Simulation summary

crystal	symmetry	case	functional	remark	calculated smallest valence-to-conduction band gap at the same k-point [eV]	expt.
YBi3Mo4N12	C2	-	DFT-HSE06	-	1.885	-
HgRbCO3F	P-6m2, #187	-	DFT-r2SCAN	doubtful	0.683	-
CdCuAgSiTe4	I-4, #82	+0.8% (001) biaxial strain	HSEsol	-	1.031	-
BiLi7O6	R3, #146	with the lattice vectors of Li7NbO6	rVV10	-	2.642	-
Pb5SSe4	C2/m, #12	-	MS0	-	0.543	-
SiAs	R3m, #160	-	HSE06+D3(BJ)	-	2.115	SiAs (C2/m): band gap 1.45 eV (powder, diffuse reflectance)
post-perovskite MgGeO3	Cmcm, #63	-	N12-SX	-	5.196	MgGeO3 (Pbca): optical gap 5.68 eV (polycrystal, 295 K, diffuse reflectance)
Li3SeH	Pm-3m, #221	-	DFT-HSE06	-	5.101	-